Calculated properties

* delafossite CuInO2 [R-3m]: r2SCAN's bands fitted to HSE06's (with spin-orbit coupling) E_CBM − E_VBM of the bands used (HSE06+SOC) 1.68 eV
* Rb2Mn3Te4 [Ibam], temperature: 300: Boltzmann equation in r2SCAN+rVV10 mean relative phonon linewidth at 300 K (dispersion-corrected r2SCAN) 2.0 %, relative coherence contribution to the lattice thermal conductivity at 300 K (dispersion-corrected r2SCAN) 11 %
* Li4CdGa2 [R-3m]: r²SCAN volume per atom 15.8 A^3/atom
* ZnGaNOF6 [Pnma]: r2SCAN+rVV10 ΔH_f -2.12 eV atom⁻¹
* layered perovskite Ca2Nb2O7 [P21]: r²SCAN electronic contribution to the dielectric constant 4.47, minimum optical phonon frequency at q = 0 60 cm^-1, highest zone-centre vibrational frequency including the LO shift 889 cm^-1, mean infrared-active phonon frequency 127 cm^-1
* KAu2Tl [Pmma], (0 0 1) face: r²SCAN surface formation energy 0.21 J m⁻²
* LiGa6Ge [R-3m], spin polarisation off: r2SCAN+rVV10 theoretical E_g (direct) 0.33 eV
* TiP2O7 [Pc]: r2SCAN+rVV10 incompressibility 60 GPa; vs lab value: TiP2O7 (Pa-3): bulk modulus 42 GPa
* Ta3Re2Au5 [P4/mmm]: r2SCAN, with independent particles k (film, λ = 365 nm) 2.77, n_film(365 nm) 2.64
* ScMgZn2 [Fm-3m]: r²SCAN volume per atom 17.4 A^3/atom
* Cu2MgTe2 [P-3m1]: r²SCAN ΔH_f -0.36 eV atom⁻¹
* K3BiTe3 [P213]: r2SCAN+rVV10 volume per atom 38.7 A^3/atom; vs lab value: volume 39.82 Å³/atom (diffraction)
* AlSbO4 [P2/c]: r²SCAN BTE-calculated LTC along the a axis at 300 K using r2SCAN 25.59 W/mK, phonon thermal conductivity along b at 300 K from r²SCAN Boltzmann transport calculations 21.05 W/mK, lattice thermal conductivity along the c axis at 300 K (BTE, r2SCAN) 26.50 W/mK, mean free path above which phonons carry half of the heat at 300 K (Boltzmann transport, r²SCAN) 101.8 nm, lattice contribution to the thermal conductivity at 300 K (directional average, single isotope per element, r2SCAN + BTE) 24.56 W/mK, four-phonon contribution to the total scattering rate of heat-carrying phonons at 300 K (BTE, r2SCAN) 1.6 %
* W2SiTeSe5 [P2]: r2SCAN+rVV10 magnetization M 0.00 Bohr magnetons per atom
* SrNd2B15H2 [I4/mmm]: r²SCAN G 93 GPa, modulus of elasticity in tension 225 GPa
* HgZn4Te5 [Cmc21]: r2SCAN+rVV10 theoretical E_g (direct) 1.22 eV
* YSiF [Cmcm]: r²SCAN magnetization M 0.00 Bohr magnetons per atom
* SrLa2Si6ON10 [P4bm]: r²SCAN magnetization M 0.00 Bohr magnetons per atom
* CuAl4 [Cmmm]: r²SCAN volume per atom 16.1 A^3/atom
* MnZnP7 [P1]: r²SCAN electronic contribution to the dielectric constant 17.35, frequency of the lowest-lying optical mode 154 cm^-1, highest zone-centre vibrational frequency including the LO shift 476 cm^-1, maximum refractive index n over all polarization directions 4.33, average Mn BEC -6.43 e
* SnGeS2 [Pmc21], (0 1 0) face: r2SCAN+rVV10 surface formation energy 0.38 J m⁻²
* BaGeAs2 [I-42d]: HSE06+D3 volume per atom 26.7 A^3/atom
* TmOI [P4/nmm]: r2SCAN+rVV10 ΔH_f -3.10 eV atom⁻¹
* rock salt PbSe: r2SCAN+rVV10 volume per atom 28.9 A^3/atom; vs lab value: volume 28.67 Å³/atom (298 K, diffraction)